| Crystal | Space group | Case | Functional | Result | experiment |
|---|---|---|---|---|---|
| zincblende gallium antimonide | No. 216 | - | PBE0 | theoretical largest eigenvalue gap in the neighborhood of the Fermi level 1.385 eV; theoretical HOMO-LUMO gap 1.385 eV | band gap 0.7 eV (ZnS type, 298 K) |
| WMo3N4 | P-6m2 | - | PBEsol | stiffness matrix element C33 812.7 GPa; stiffness matrix element C44 246.5 GPa; ν_VRH 0.244; isotropic aggregate V_P 8.004 km/s; transverse wave speed c_T in a polycrystalline solid 4.655 km/s; Debye temperature derived from elastic moduli 717.2 K | - |
| Ga2AlP3 | I-4m2 | (100) surface, 7.7 Å film | PBE+D3 | theoretical direct gap E_g,dir 1.822 eV | - |
| GaS | R-3m | sheet, 4 layers | PBE+D3(BJ) | theoretical energy gap 1.7 eV | GaS (3-layer polytype, R-3m): band gap 2.55 eV (film, room-temperature photoluminescence) |
| HfTiGe2Si2 | F222 | Zr substituting for Ti, 1 in 6 | PBEsol | mean density of states in a window of roughly ±0.4 eV centred on E_F 0.348 states/eV per atom | - |
| cubic Sr₂MnFeO₆ | No. 225 | copper replacing manganese (Cu_Mn), substituted fraction x = 1/4 | PBE | mean density of states in a window of roughly ±0.4 eV centred on E_F 0.371 states/eV per atom; spin polarization ratio near the Fermi energy 21.08 %; total magnetic moment per cell 22.89 μB; largest on-site spin moment 2.848 μB | - |
| Pt4GeSi | C2/m | (010) surface, 4.0 Å film | PBEsol | mean density of states in a window of roughly ±0.2 eV centred on E_F 0.512 states/eV per atom | - |
| monoclinic yttrium tantalate | No. 14 | (001) face, 7.5 Å thick layer | PBE | electron affinity (EA) 2.1 eV | - |